Simulation summary

compound & symmetry & system & functional & remark & result & measured \\
\hline
NbAsTe & C2/m & tungsten dopant on a niobium site (WNb), 1 in every 10 substituted & DFT (r2SCAN) & - & lattice constant a 6.497 Å; lattice constant b 12.97 Å; lattice constant c 3.671 Å; mean distance from the doped site to its 9 nearest neighbours 2.798 Å; change in volume per atom -0.417 % & - \\
Y$_{8}$CP$_{3}$S$_{4}$ & R-3m & lanthanum dopant on an yttrium site (LaY) (next to 1 C, 2 P and 3 S), 1 in every 16 substituted & DFT (r2SCAN) & - & substitution energy 0.3 eV & - \\
molybdenum triboride & R-3m & phosphorus dopant on a boron site (PB), 1 in every 24 substituted & DFT (r2SCAN) & - & lattice constant a 5.253 Å; lattice constant c 9.440 Å; mean distance from the doped site to its 3 nearest neighbours 1.883 Å; change in volume per atom 2.673 % & - \\
orthorhombic AgCNS & Pnnm & vanadium dopant on a silver site, 1 in every 8 substituted & hybrid DFT (HSE06) & - & theoretical gap between filled and empty levels 1.495 eV; net spin moment of the cell 4 μB; largest spin moment on one atom 2.346 μB & - \\
CdC$_{4}$N$_{2}$H$_{4}$Cl$_{2}$ & C2/m & tellurium dopant on a chlorine site (TeCl), 1 in every 4 substituted & DD-r2SCANH & - & theoretical gap between filled and empty levels 2.959 eV; net spin moment of the cell 1 μB; largest spin moment on one atom 0.620 μB & - \\
Ba$_{2}$Pd$_{3}$AuSn$_{4}$ & P-4m2 & neutral tin vacancy (VSn) (site 1 of 3), 30-atom simulation cell & HISS & - & density of states within about 0.4 eV of the Fermi level 0.455 states/eV per atom & - \\
Sc3IrO7 & C2221 & neutral Sc-on-Ir antisite, 44-atom cell & DFT (r2SCAN) & not the ground state & mean outward shift of the defect site's first shell of neighbours 0.106 Å; largest shift of a host atom 0.207 Å & - \\
MoPd$_{2}$Ge$_{3}$ & Pmc2$_{1}$ & - & MS0 & - & density of states within about 0.4 eV of the Fermi level 0.289 states/eV per atom & - \\
CuAl2-type dichromium boride & - & tellurium dopant on a boron site (TeB), 1 in every 8 substituted & DFT-PBEsol & - & density of states within about 0.4 eV of the Fermi level 0.922 states/eV per atom & - \\
ScNi$_{4}$Au & F-43m & neutral gold on the nickel site (AuNi), 24-atom simulation cell & DFT (r2SCAN) & - & mean outward shift of the defect site's first shell of neighbours 0.081 Å; largest shift of a host atom 0.093 Å & - \\
Ba$_{2}$N$_{6}$BrCl & Pm & - & LAK & - & theoretical band gap 4.6 eV & - \\
AuSn$_{2}$ & C2/c & - & DFT (r2SCAN) & - & lattice constant a 8.127 Å; lattice constant b 8.111 Å; lattice constant c 5.298 Å & - \\
rock-salt InSe & Fm-3m & - & hybrid DFT (HSE06) & - & density of states within about 0.4 eV of the Fermi level 0.398 states/eV per atom & - \\
CdIn4Sb4S & R3m & (11-20) surface, 4.5 Å film & SG4 & - & electron affinity 3.6 eV & - \\
Mg$_{2}$Cd$_{4}$SeTe$_{5}$ & P3m1 & arsenic dopant on a tellurium site (AsTe) (site 1 of 5), 1 in every 15 substituted & PBEsol+D3 & - & theoretical widest gap near the Fermi level 0.595 eV; theoretical gap between filled and empty levels 0.000 eV & - \\
Al3In3PAs5 & P1 & - & DFT (r2SCAN) & - & volume 25 Å³/atom & - \\
CsKSiH$_{6}$ & F-43m & - & PBEsol+D3(BJ) & doubtful: it includes the strain energy of another functional's geometry & formation energy -0.3 eV/atom & - \\
BaAgSn(100) surface & P4/nmm & thickness t = 9.7 Å & SevenNet-l3i5 (machine-learned potential) & - & surface energy 0.5 J/m2 & - \\
copper tungstate(001) surface & P2$_{1}$/c & thickness t = 5.3 Å & hybrid DFT (HSE06) & not the ground state & theoretical band gap 3.4 eV & bulk CuWO4 (triclinic, wolframite-related, P-1): band gap = 2.3 eV (300 K, optical absorption) \\
dihafnium sulfide(11-20) surface & P6$_{3}$/mmc & thickness t = 8.4 Å & DFT (r2SCAN) & - & mean distance to the nearest neighbour 2.579 Å; distance between the film's outermost nuclei 7.084 Å; shortest distance between two atoms 2.547 Å & - \\
Rb2CuVS4 & Fddd & (010) surface, 6.6 Å film & hybrid DFT (HSE06) & - & theoretical smallest direct gap 2.547 eV & - \\
Zr$_{5}$Al$_{2}$Sn & Fmmm & - & DFT (r2SCAN) & - & density of states within about 0.4 eV of the Fermi level 1.105 states/eV per atom & - \\
zinc metastannate(010) surface & Pnc2 & thickness t = 7.8 Å & DFT-PBEsol & - & electron affinity 4.9 eV & - \\
Zr2PdSi2 & P4/mbm & neutral Si interstitial, 40-atom cell & DFT (r2SCAN) & - & largest shift of a host atom 0.297 Å & - \\
Ca$_{2}$AlF$_{8}$(100) surface & C2/m & thickness t = 4.4 Å & r2SCAN+D3(BJ)-ATM & - & surface energy 0.8 J/m2 & - \\
NbW$_{2}$S$_{3}$Se$_{3}$ & P3m1 & - & r2SCAN+rVV10 & - & density of states within about 0.4 eV of the Fermi level 0.255 states/eV per atom & - \\
TiAu$_{2}$(101) surface & I4/mmm & thickness t = 6.3 Å & DFT-PBEsol & - & work function 5.0 eV & - \\
CoNiSi(110) surface & Pnma & thickness t = 8.8 Å & r2SCAN+rVV10 & - & net magnetic moment 0.5 μB/atom & - \\
Sn2HgBi2 & P-1 & (100) surface, 4.4 Å film & SCAN+rVV10 & doubtful & density of states within about 0.2 eV of the Fermi level 0.560 states/eV per atom & - \\
B20 RuGe & P213 & Mn substituting for Ru, 1 in 16 & DFT-PBEsol & doubtful & substitution energy 0.4 eV & - \\
BaSr$_{4}$Ca$_{8}$(110) surface & C2/m & thickness t = 5.2 Å & r2SCAN+SOC & doubtful: it includes the strain energy of another functional's geometry & surface energy 0.5 J/m2 & - \\
gallium(II) sulfide & C2/m & freestanding sheet, 3-layer-thick film & MS1 & - & ionization energy 5.9 eV & GaS (P63/mmc): ionisation energy = 6.5 eV \\